First-principles data

CuBiTe2 (#160)
functional: GGA-PBE
electronic density of states near the Fermi level (within about 0.2 eV): 0.300 states/eV per atom

Nb2W2Se7Te (Cm), +3% biaxial strain in the (100) plane
functional: GFN1-xTB (tight binding)
V/N: 19 A^3/atom

In2GaN2As (#156)
functional: PBE+D3(BJ)
V/N: 18 A^3/atom

Ge3Si (R-3m)
functional: SCAN
calculated bandgap energy: 0.4 eV

CoSbO3 (#99), -1.6% biaxial strain in the (001) plane
functional: rev-vdW-DF2
maximum atom-resolved spin moment: 2.504 μ_B
strain energy: 4.853 meV atom⁻¹
⟨σ∥⟩ (tension positive): -3.853 GPa

CuZr (#8), -1% biaxial strain in the (100) plane
functional: GGA-PBE
V/N: 18 A^3/atom

Au2ClBr (I41md), -2.4% biaxial strain in the (001) plane
functional: PBE0@PBE
calculated direct gap Eg,dir: 3.584 eV

InAlAsSb (P3m1)
functional: PET-OMat-S (machine-learned potential)
V/N: 30 A^3/atom

Hg3Zn2S3Se2 (R3m)
functional: Stillinger-Weber (force field)
V/N: 24 A^3/atom

MnPt2Ni9 (P-3m1)
functional: r²SCAN
remark: doubtful: it includes the strain energy of another functional's geometry
E_f: -0.1 eV atom⁻¹

Ag3CuNi2Sn2 (#6), -2% biaxial strain in the (001) plane
functional: DFT-LDA
electronic density of states near the Fermi level (within about 0.4 eV): 0.404 states/eV per atom

Ruddlesden-Popper Sr2ZrO4 (#139)
functional: CHGNet 0.3.0 (machine-learned potential)
V/N: 16 A^3/atom

TaHfCN (#160)
functional: r²SCAN
remark: doubtful: it includes the strain energy of another functional's geometry
E_f: -1.3 eV atom⁻¹

hcp cobalt
functional: AM05
elastic modulus C13: 129.1 GPa
elastic modulus C33: 475.2 GPa
elastic modulus C44: 113.4 GPa
maximum atom-resolved spin moment: 1.548 μ_B
VRH Poisson's ratio: 0.285
longitudinal sound velocity vl (polycrystalline): 6.559 km s⁻¹
experiment: C13 103 GPa (single crystal, 298 K), C33 358 GPa (hexagonal, 298 K), C44 75.3 GPa (hexagonal, single crystal, 298 K, adiabatic), ordered moment 1.71 μB (powder, for Co), Poisson's ratio 0.31 (polycrystal, 295 K), longitudinal speed of sound 5.88 km/s (293 K)

ordered MoVS3.5Se0.5 (#6)
functional: DFT-LDA
remark: doubtful: it includes the strain energy of another functional's geometry
E_f: -1.0 eV atom⁻¹

Ni2CuSn (#216)
functional: AM05
remark: doubtful: it includes the strain energy of another functional's geometry
E_f: -0.1 eV atom⁻¹

TaNbWC3 (#156)
functional: GGA-PBEsol
V/N: 11 A^3/atom

rutile tin dioxide, -1.5% uniaxial strain along [100]
functional: PW91
calculated bandgap energy: 0.7 eV
experiment: unstrained SnO2 (P42/mnm): band gap 3.5 eV (approximate)

LiYPCl (#160), +2.25% biaxial strain in the (0001) plane, other dimensions held
functional: AM05
hole conductivity effective mass (directional harmonic mean): 1.950 m_e

ordered NiSi0.125Ge0.875 (#6), +2.4% biaxial strain in the (001) plane
functional: GGA-PBEsol
maximum first-shell Ni–neighbour separation r_max: 2.923 angstrom
perpendicular strain ε⊥ along the (001) normal: -2.747 %

TiNiAl (#156)
functional: MACE-MPA-0 (machine-learned potential)
elastic modulus C11: 146.6 GPa
elastic modulus C12: 72.06 GPa
elastic modulus C13: 81.34 GPa
elastic modulus C33: 236.9 GPa
elastic modulus C44: 29.21 GPa

ordered Sc0.5Al0.25Ga0.25N (#156), -2.4% uniaxial strain along [1-100]
functional: GGA-PBEsol
strain energy: 3.957 meV atom⁻¹
uniaxial stress (tension positive): -4.176 GPa

ScRe6Ge6 (P6/mmm)
functional: MACE-MPA-0 (machine-learned potential)
B0: 210 GPa

ordered Ga0.5Al0.5As (#115)
functional: GW (G0W0@PBEsol)
calculated direct gap Eg,dir: 1.752 eV